alpha-BiB3O6 (C2)
functional: r2SCAN
bulk modulus B: 51 GPa
measured: bulk modulus 38 GPa (high-pressure powder XRD)

CdHgZn2Se4 (P-42m), +3% shear strain between [110] and [001]
functional: PBEsol
strain energy Es: 2.039 meV atom⁻¹
shear component of the stress tensor: 0.865 GPa

Ba4CuAu3 (P-6m2)
functional: HSE06
calculated electronic band gap: 0.00 eV

PbTi2O5 (Pmmn), at 4.5 GPa
functional: TPSSh
calculated electronic band gap: 2.63 eV

Ni2Te (Cmcm), +0.5% biaxial strain in the (010) plane
functional: rMS-RPBEl
DOS within ~0.2 eV of EF: 1.078 states/eV per atom

BaPdNiSi (R3m), on the lattice of BaPdNiGa
functional: r2SCAN
basal-plane ρe-ph at room temperature: 13.93 μΩ cm
e-ph resistivity at room temperature (I ∥ c): 291.8 μΩ cm
λep: 0.451
electron mean free path (EMFP) at room temperature: 6.026 nm

Au (Fm-3m), -3% uniaxial strain along [001]
functional: r2SCAN
ab-plane ρ × λ: 8.433 10⁻¹⁶ Ω m²
bulk resistivity × MFP, c direction: 8.607 10⁻¹⁶ Ω m²

Sr3W2O9 (R-3m)
functional: HSE06
calculated minimum direct energy gap: 4.089 eV

VPt3 (Pm-3m), +1.5% uniaxial strain along [001]
functional: PBEsol
remark: doubtful
magnetic moment per atom: 0.31 Bohr magnetons per atom
measured: unstrained VPt3 (Pm-3m): saturation moment per atom 0.025 μB (4.2 K, high-field magnetization to 150 kOe)

SrCuNiZn2 (Cmcm)
functional: PBEsol
bulk modulus B: 74 GPa

TlIn4Br5 (Immm)
functional: PBEsol
remark: doubtful
average electron effective mass: 0.24 mₑ

BeCu2SiS4 (I-42m), +2% biaxial strain in the (100) plane
functional: r2SCAN
strain energy Es: 5.016 meV atom⁻¹
avg. in-plane stress (+ = tension): 2.373 GPa